1. monoclinic As2 B1 Rb3 (C2/c): GGA-PBEsol calculated energy gap 1.39 eV
2. trigonal As1 Co1 O6 Sr1(11-20) slab (P312), slab thickness = 4.9 Å: GGA-PBEsol calculated energy gap 0.69 eV
3. orthorhombic In1 P1 Rh2 (Pmmn): GGA-PBEsol calculated energy gap 0.00 eV
4. VIr2Zn (P4/mmm), (110) surface, 7.9 Å film: HSE calculated energy gap 0.00 eV
5. orthorhombic S2 Sc2 Se1(100) slab (Immm), slab thickness = 7.4 Å: GGA-PBEsol calculated energy gap 1.10 eV
6. tetragonal Au1 V8(100) slab (I4/mmm), slab thickness = 4.4 Å: r²SCAN calculated energy gap 0.00 eV
7. NbW2Mo (Fm-3m), (110) surface, 11.2 Å film: r²SCAN calculated energy gap 0.00 eV
8. tetragonal Hf1 Mg3 Ni4(110) slab (P4/mmm), slab thickness = 10.9 Å: HISS calculated energy gap 0.00 eV
9. NiAu5Cu6 (Cmmm), (010) surface, 5.8 Å film: HISS calculated energy gap 0.00 eV
10. MgLaSn (Fmmm): HSE calculated energy gap 0.00 eV
11. orthorhombic Nb1 Si6 Ta1 W1 (Fmm2): r2SCAN+D3(BJ)-ATM calculated energy gap 0.00 eV
12. orthorhombic Ba3 F12 Mg2 Pb1 (Amm2): GGA-PBEsol calculated energy gap 5.60 eV
13. Pd2InAl, (110) film, about 9 Å thick: DFT-LDA calculated energy gap 0.00 eV
14. rhombohedral Co6 Nb2 Ta5(10-11) slab (R-3m), slab thickness = 8.4 Å: HSE03 calculated energy gap 0.00 eV
15. SrPtAuAl5 (Imm2), (100) surface, 8.2 Å film: r²SCAN calculated energy gap 0.00 eV
16. rhombohedral ordered MgS0.5Te0.5(11-20) slab (R3m), slab thickness = 10.6 Å: r²SCAN calculated energy gap 2.81 eV
17. HfZrNb2Sn2 (I4mm), (100) surface, 8.0 Å film: r²SCAN calculated energy gap 0.00 eV
18. orthorhombic Cl5 O2 Y2 (Cmmm): r²SCAN calculated energy gap 0.00 eV
19. La4SnPb3O4 (I4mm): GGA-PBEsol calculated energy gap 0.00 eV
20. tetragonal Al3 Mn4 Ta1(110) slab (P4/mmm), slab thickness = 6.3 Å: HSE calculated energy gap 0.00 eV
21. K3CrH6 (Fm-3m), (110) surface, 5.9 Å film: r2SCAN+rVV10 calculated energy gap 2.56 eV
22. monoclinic Nb1 Ta10(001) slab (C2/m), slab thickness = 21.3 Å: HSE12s calculated energy gap 0.00 eV
23. Al2O3 (P21/c), (001) surface, 5.0 Å film: BLYP calculated energy gap 4.02 eV; vs lab value: bulk Al2O3 (R-3c): band gap = 9.0 eV
24. Sn5SiN8 (Pm): CAM-B3LYP calculated energy gap 4.90 eV